Calculated properties

When CuHgO (P2$_{1}$/m, no. 11) (on the lattice of InCuO) is calculated with r2SCAN (remark: doubtful: the gap is so narrow that the bands may be crossed or inverted), the calculated E$_{g}$ (direct) is 0.403 eV.
When TiZnF$_{6}$ (Fm$\bar{3}$m, no. 225) is calculated with HSE06, the calculated E$_{g}$ (direct) is 6.747 eV.
We ran MN15 on BaAs$_{2}$Cl$_{8}$ (C2/m, no. 12) and found that its calculated E$_{g}$ (direct) is 5.639 eV.
When C10H12N2S4 (P-1) is calculated with rVV10, the calculated E$_{g}$ (direct) is 2.799 eV.
We ran HSE06 on double perovskite TaLa$_{2}$NaO$_{6}$ (+0.8% biaxial strain in the (100) plane) and found that its calculated E$_{g}$ (direct) is 5.797 eV.
We ran PBE0 on AlLiSiGeO$_{6}$ (P2, no. 3) (-0.5% biaxial strain in the (010) plane) and found that its calculated E$_{g}$ (direct) is 7.205 eV.
We ran HSE06@PBE on MoW$_{3}$O$_{12}$ (Pmmm, no. 47) and found that its calculated E$_{g}$ (direct) is 1.973 eV.
We ran rev-vdW-DF2 on Sn$_{3}$O$_{4}$ (P2$_{1}$/c, no. 14) (-0.75% uniaxial strain along [001]) and found that its calculated E$_{g}$ (direct) is 2.325 eV.
We ran HSE06 on Au$_{2}$TlKI$_{4}$ (I222, no. 23) (-3.6% biaxial strain in the (010) plane) and found that its calculated E$_{g}$ (direct) is 3.522 eV, its ΔE vs. the undeformed cell is 3.744 meV per atom and its half-trace of the in-plane stress tensor (compression negative) is -0.462 GPa.
We ran HSE06 on Pb$_{4}$SnSe$_{5}$ (R$\bar{3}$m, no. 166) (-2.4% uniaxial strain along [1-100]) and found that its calculated E$_{g}$ (direct) is 0.511 eV.
We ran DD-r2SCANH on Au$_{3}$AlO$_{6}$ (C2/m, no. 12) and found that its calculated E$_{g}$ (direct) is 2.666 eV.
When PtZnLu$_{2}$O$_{6}$ (C2/m, no. 12) is calculated with HSE06, the calculated E$_{g}$ (direct) is 3.592 eV and the m$_{h}$* (harmonic average over directions) is 1.606 m₀.
When HgSnPb$_{3}$Te$_{5}$ (R3m, no. 160) is calculated with evGW0@r2SCAN, the calculated E$_{g}$ (direct) is 0.697 eV.
When Zn2HfPbO6 (R3) is calculated with HSE06, the calculated E$_{g}$ (direct) is 2.562 eV.
When Si$_{2}$CO$_{6}$ (C2, no. 5) (+1% biaxial strain in the (001) plane) is calculated with HSE06, the calculated E$_{g}$ (direct) is 8.256 eV.
We ran HSE06 on NbAg$_{3}$S$_{3}$Se (R3m, no. 160) and found that its calculated E$_{g}$ (direct) is 2.905 eV and its m$_{h}$* (harmonic average over directions) is 0.738 m₀.
When TaLiO$_{3}$ (Pnma, no. 62) is calculated with r2SCANh, the calculated E$_{g}$ (direct) is 3.921 eV. When TaLiO3 (R3c) is measured, the smallest direct gap is 4.9 eV (298 K).
We ran HSEsol on ZrS2 (P63mc) and found that its calculated E$_{g}$ (direct) is 2.329 eV.
When Ba$_{2}$SeH$_{2}$ (I4/mmm, no. 139) (+1.6% uniaxial strain along [100]) is calculated with HSE06, the calculated E$_{g}$ (direct) is 2.950 eV, the ΔE vs. the undeformed cell is 1.307 meV per atom and the uniaxial stress σ (positive in tension) is 1.156 GPa.
We ran r2SCAN0 on InAl3P4 (Amm2) (-2% biaxial strain in the (100) plane) and found that its calculated E$_{g}$ (direct) is 2.924 eV.
We ran evGW0@r2SCAN on C6H4ClNO (P21) and found that its calculated E$_{g}$ (direct) is 2.619 eV.
When LaY$_{3}$Ge$_{2}$Mo$_{2}$O$_{16}$ (C2, no. 5) is calculated with SOGGA11-X, the calculated E$_{g}$ (direct) is 5.854 eV.
We ran HSE06 on CuSrSeF (P4/nmm, no. 129) (+1.5% biaxial strain in the (001) plane, other dimensions held) and found that its calculated E$_{g}$ (direct) is 2.363 eV and its median ħω of optical transitions is 6.936 eV. When CuSrSeF (P4/nmm) is measured, the band gap is 2.8 eV (film, UV-vis-NIR optical transmission).
We ran LDA on C3H8ClNO4 (P21/c) and found that its calculated E$_{g}$ (direct) is 6.458 eV.
We ran DD-r2SCANH on Sc$_{2}$S$_{3}$ (Fddd, no. 70) (at 1.5 GPa) and found that its calculated E$_{g}$ (direct) is 2.177 eV. Experiment gives Sc2S3 (Fddd) at ambient pressure a band gap of 2.8 eV.
We ran WC on BaSrGa2F10 (Imm2) and found that its calculated E$_{g}$ (direct) is 4.864 eV.
We ran HSE06 on MoV$_{2}$O$_{8}$ (C2/m, no. 12) and found that its calculated E$_{g}$ (direct) is 1.814 eV.
When C$_{6}$H$_{12}$Te$_{2}$ (P$\bar{1}$, no. 2) (on the lattice of C6H12Se2) is calculated with HSE06+D3, the calculated E$_{g}$ (direct) is 1.960 eV.
When LaCdPSe (R-3m) (on the lattice of LaCdPS) is calculated with r2SCANh, the calculated E$_{g}$ (direct) is 1.354 eV.
We ran PBEsol on Hg$_{2}$NCl (P6$_{3}$/mmc, no. 194) and found that its calculated E$_{g}$ (direct) is 1.673 eV.
When AlKSiO$_{4}$ (I$\bar{4}$, no. 82) (-0.5% biaxial strain in the (001) plane) is calculated with optB88-vdW, the calculated E$_{g}$ (direct) is 4.651 eV.
We ran HSE06 on α-PbO (P4/nmm) (+6.75% shear strain between [100] and [001]) and found that its calculated E$_{g}$ (direct) is 3.248 eV. In the lab, unstrained PbO (P4/nmm) shows a smallest direct gap of 2.84 eV (300 K, optical absorption).